crystal  symmetry  system  functional  remark  result  experiment
Mg₂S₅Se₂Sn₅  R3m  -  OFR2  -  DOS within ~0.4 eV of EF 0.062 states/eV per atom  -
B19 PtV  -  -  r2SCAN  -  unit-cell parameter a 4.382 Å; lattice parameter b 2.683 Å; unit-cell edge length c 4.781 Å; calculated density 14.54 g/cm3; average distance from each atom to its closest neighbor 2.666 Å; minimum first-shell distance around Pt 2.666 Å  a = 4.42 Å (on the paper's own axes)
Ag₅Co  Cmmm  -  HSE06  not the ground state  magnetic moment per atom 0.3 μB per atom  -
Bi₂N₂OSTh₄  C222  +1.5% biaxial strain in the (100) plane  PBEsol  doubtful: the gap is so narrow that the bands may be crossed or inverted  computed Eg (direct) 0.120 eV  -
Ag2ZnSiS4  Pc  at 1.5 GPa  r2SCAN  -  electron effective mass 0.23 m₀  -
As₂CsO₇V  C2  -  r2SCAN  -  minimum first-shell distance around V 1.990 Å; maximum distance from V to its first-shell neighbors 2.132 Å  -
Co₄PtTi  F4̄3m  -  rev-vdW-DF2  -  magnetic moment per atom 0.9 μB per atom  -
AgLa₂Tb  P4/mmm  -  HSE06  -  magnetic moment per atom 2.0 μB per atom  -
Cl₃Ge  R3̄  at 1 GPa  PBEsol0  -  photon energy at which the absorption coefficient reaches 10 μm⁻¹ 5.596 eV; extinction coefficient κ (λ = 589 nm) 0.000  -
CuF₆Rh  Cm  -  r2SCAN+rVV10  -  magnetic moment per atom 0.2 μB per atom  -
F₆GeMn  P1̄  -  MACE-MPA-0 (machine-learned potential)  -  cell volume per atom 15 Å³ per atom  -
alpha-CdO₄U  -  +3% biaxial strain in the (0001) plane  r2SCAN  -  electron effective mass 3.58 m₀  -
Al₃CuIrNiY₃  P6̄  -  r2SCAN  -  unit-cell parameter a 7.040 Å; unit-cell edge length c 3.974 Å; calculated density 6.446 g/cm3; average distance from each atom to its closest neighbor 2.718 Å  -
Rh₄S₃Sb₄Se  R3  -1.5% biaxial strain in the (0001) plane  HSE06  -  unit-cell parameter a 8.467 Å; unit-cell edge length c 10.56 Å; calculated density 8.162 g/cm3; average distance from each atom to its closest neighbor 2.462 Å; minimum first-shell distance around Sb 2.480 Å; maximum distance from Sb to its first-shell neighbors 2.588 Å  -
C₆H₁₀N₂O₄  Ibam  at 1.5 GPa  HSE06+D3(BJ)  -  computed VBM–CBM gap 2.4 eV  -
Cu₃S₃TaTe  R3m  -2% uniaxial strain along [1-100]  rev-vdW-DF2  -  hole effective mass (harmonic mean over directions) 0.629 m₀  -